{"formula": "Zr4GaSi", "sg": "P4/mcc", "case": "(101) surface, 8.3 Å film", "xc": "DFT (r2SCAN)", "electronic DOS in a window of about ±0.2 eV centered on the Fermi energy [states/eV per atom]": 0.875}
{"formula": "MoCr(010) surface", "sg": "Cmmm", "case": "film 12.8 angstroms in thickness", "xc": "TASK", "electronic DOS in a window of about ±0.2 eV centered on the Fermi energy [states/eV per atom]": 0.696}
{"formula": "TiPt2Cu(110) surface", "sg": "P4/mmm", "case": "film 4.6 angstroms in thickness", "xc": "TM", "electronic DOS in a window of about ±0.2 eV centered on the Fermi energy [states/eV per atom]": 0.421}
{"formula": "Pd7SnP2", "sg": "Fmmm", "xc": "HISS", "electronic DOS in a window of about ±0.2 eV centered on the Fermi energy [states/eV per atom]": 0.350}
{"formula": "HfCoSi3", "sg": "Cmmm", "xc": "BEEF-vdW", "electronic DOS in a window of about ±0.2 eV centered on the Fermi energy [states/eV per atom]": 0.275}
{"formula": "Hf6CuAs2", "sg": "P-62m", "xc": "hybrid DFT (HSE06)", "electronic DOS in a window of about ±0.2 eV centered on the Fermi energy [states/eV per atom]": 0.548}
{"formula": "iron monoaluminide", "sg": "Imma", "xc": "r2SCAN+rVV10", "electronic DOS in a window of about ±0.2 eV centered on the Fermi energy [states/eV per atom]": 0.545, "mean Fermi speed [10⁵ m/s]": 4.010, "spin polarization ratio near the Fermi energy [%]": -51.43, "maximum local spin moment [μ_B]": 2.403, "experimental value": "FeAl (Pm-3m): ordered moment = 0 μB (for Fe)"}
{"formula": "Sc2Cu2Bi(101) surface", "sg": "P4/mbm", "case": "film 10.0 angstroms in thickness", "xc": "r2SCAN+SOC", "electronic DOS in a window of about ±0.2 eV centered on the Fermi energy [states/eV per atom]": 0.575}